Simulation summary

compound; space group; system; method; volume [Å³/atom]; measured
MgSc2HfO6; P-3m1, No. 164; -; r2SCAN meta-GGA; 12.2; -
antiperovskite Ti3AlN; -; -; DFT (PBEsol); 13.7; -
Bi2TiAlO6; Amm2, No. 38; -; DFT (PBEsol); 11.8; -
PbSi4C4Sn; P3m1; +2.4% biaxial strain in the (0001) plane; DFT-LDA; 14.7; -
In4P2AsSb; Pm; -; DFT (PBE); 29.7; -
ZrTaCSi; P4/mmm, No. 123; -; MACE-MPA-0 (machine-learned potential); 15.1; -
InGa3N4; Pm; -; PET-MAD-S 1.6 (machine-learned potential); 12.4; -
Ge3C; P63mc, No. 186; -; r2SCAN meta-GGA; 17.2; -
Ta2AuCu; Pmmm; -; MACE-MPA-0 (machine-learned potential); 16.3; -
LiNbO3-type LiTaO3; -; -; DFT (PBE); 10.8; volume = 10.57 Å³/atom (293 K, diffraction)
Hf2TiNbN4; R3m, No. 160; -2% biaxial strain in the (0001) plane; PET-OMAD-S (machine-learned potential); 10.4; -
CsRbZrBr3I3; C2, No. 5; -; PET-OMAD-S (machine-learned potential); 38.4; -
ordered CdS0.2Te0.8; R3m, No. 160; -; DFT (PBE); 34.1; -
Nb3Mo3Co7; R3m, No. 160; -2% uniaxial strain along [0001]; DFT-LDA; 12.3; -
anatase TiO2; I41/amd, No. 141; -; SevenNet-l3i5+D3(BJ) (machine-learned potential); 11.5; volume = 12.01 Å³/atom (diffraction)
NaAg4Sn2; R-3m; -; DFT (PBEsol); 21.4; -
PbGe9; C2; -; PET-OMAD-S (machine-learned potential); 19.7; -
Pb3Sn3STe5; Pmmm, No. 47; +0.75% uniaxial strain along [001]; r2SCAN meta-GGA; 32.5; -
PtCu5; P4/mmm; -; DFT (PBE); 12.7; -
HfTi3AlN3; P-6m2; +1% uniaxial strain along [11-20]; DFT (PBEsol); 11.8; -
ordered KBr0.75Cl0.25; Pm-3m, No. 221; -; PET-OMAD-S (machine-learned potential); 34.0; -
ordered Cd0.6Hg0.4S0.4Te0.6; Cm, No. 8; -3% biaxial strain in the (001) plane; Stillinger-Weber (force field); 29.1; -
GeSi2; P-3m1, No. 164; -; GFN1-xTB (tight binding); 22.6; -
Cu2O; Pn-3m; -; r2SCAN meta-GGA; 12.9; volume = 12.96 Å³/atom (diffraction)